Simulation summary

CeCoGe3 (No. 107), [100] axis strained uniaxially by +1% by PET-OMat-S (machine-learned potential) (remark: without LO-TO splitting) => highest Γ-point phonon frequency 296 1/cm
cadmium oxide (CdO) (No. 176) by DFT-HSE06 => calculated energy band gap 1.48 eV [measured: CdO (Fm-3m): optical gap 2.5 eV (direct)]
ordered Ga0.4Al0.6P0.8As0.2 (No. 44), (010) in-plane biaxial strain of -2.4% by DFT-HSE06 => calculated energy band gap 1.81 eV
BaMg2Sb2 (I4/mmm) by PET-OMAD-S (machine-learned potential) (remark: without LO-TO splitting) => highest Γ-point phonon frequency 263 1/cm
SnPbTi2O6 (No. 107) by DFT-PBEsol => B0 72 GPa
HfTi2AlC4 (No. 47) by PET-OMAD-S (machine-learned potential) => wavenumber of the lowest-lying optical phonon at the Brillouin zone centre (negative if imaginary) 114.0 1/cm
BaSrY4O8 (F-43m) by DFT (LDA) => volume per atom 16.3 Å³/atom
hydrogen (H) (No. 205), under 2 GPa pressure by G0W0+BSE => binding energy of the first direct exciton 2.554 eV, energy of the lowest optically active exciton 12.48 eV, 589 nm refractive index with excitonic contributions included 1.383 [measured: H2 (P63/mmc) at ambient pressure: refractive index 1.13 (at 514 nm, 4.4 K)]
HfGaZn (No. 74), keeping the HfGaAl lattice by DFT-PBEsol => calculated energy band gap 0.00 eV
CaRhGa3 (No. 107) by rSCAN => density of states within about 0.2 eV of the Fermi energy 0.481 states/eV per atom
Hf4AsGeN2 (P-6m2) by DFT-HSE06 => calculated energy band gap 0.00 eV
Sn4S5Te3 (P3m1) by BEEF-vdW (remark: doubtful: it relaxed to a cell whose proportions differ from the given one's by over 8%) => heat of formation -0.25 eV/atom
IrTeBr (No. 156), keeping the IrTeCl lattice by rev-vdW-DF2 => calculated energy band gap 0.77 eV
IrCrO4 (No. 65) by DFT-r2SCAN => net spin moment 0.23 μB per atom
cubic ruthenium ditelluride, under 1 GPa pressure by HSEsol => calculated energy band gap 0.68 eV [measured: RuTe2 (Pa-3) at ambient pressure: band gap 0.39 eV (single crystal, optical absorption)]
VNi2Si2 (No. 139) by DFT-PBEsol => heat of formation -0.45 eV/atom
MgCd2ZnSO3 (No. 6), +1.6% [010] uniaxial strain, lateral dimensions fixed by DFT-PBEsol => calculated lowest direct bandgap 0.493 eV
hcp barium (No. 194), relaxed from Cmcm by HSEsol => calculated energy band gap 0.00 eV [measured: Ba (phase not stated): band gap 0 eV (metallic, no gap)]
SbAsO4 (No. 88) by DFT-HSE06 => calculated energy band gap 3.51 eV
ordered Sr2Zn0.5Cd0.5Bi2 (No. 8), (001) in-plane biaxial strain of +3.6% by DFT-r2SCAN (remark: without LO-TO splitting) => highest Γ-point phonon frequency 152 1/cm
CuAgAl2C2O2Cl8 (No. 1), [010] axis strained uniaxially by -1.5% by r2SCAN+D3(BJ) (remark: without LO-TO splitting) => highest Γ-point phonon frequency 2201 1/cm
BaSeSO6 (R3), -0.8% biaxial strain in the (0001) plane by DFT (LDA) => calculated lowest direct bandgap 3.911 eV
ScZrPd4Ga2 (No. 187) by r2SCAN+SOC => volume per atom 17.0 Å³/atom
chalcopyrite copper gallium diselenide, [100] axis strained uniaxially by +1.6% by DD-RSH-CAM => calculated lowest direct bandgap 1.753 eV [measured: unstrained CuGaSe2 (I-42d): band gap 1.68 eV (bulk)]
Y6BiO12 (No. 148), (11-20) in-plane biaxial strain of -1.5% by DFT-r2SCAN => density of states within about 0.4 eV of the Fermi energy 0.553 states/eV per atom, strain energy 4.889 meV/atom, mean biaxial stress (tension positive) -3.851 GPa
YInGa (No. 156) by DFT-r2SCAN (remark: doubtful: it relaxed to a cell whose proportions differ from the given one's by over 8%) => heat of formation -0.62 eV/atom
MoPAs (No. 36), under biaxial strain of -2.25% in the (001) plane, other dimensions fixed by DFT-r2SCAN (remark: without LO-TO splitting) => highest Γ-point phonon frequency 469 1/cm
CsRb2Au3Sb2 (No. 166) by DFT (LDA) => volume per atom 29.9 Å³/atom
NbWRu6Si4 (No. 139), under 4 GPa pressure by DFT-PBEsol => volume per atom 13.0 Å³/atom
Hf3ZrTi2Au3Cu3 (Cmm2), +1.2% uniaxial strain along [001] by DFT-r2SCAN => maximum distance from Hf to its first-shell neighbors 3.408 angstrom, average transverse strain -0.456 %
δ-Pd2Al3 (P-3m1), at 4.5 GPa by DFT-PBEsol => wavenumber of the lowest-lying optical phonon at the Brillouin zone centre (negative if imaginary) 156.2 1/cm
CuAl2-type Zr2Ni by HISS => calculated energy band gap 0.00 eV [measured: band gap 0 eV (a metal, no gap)]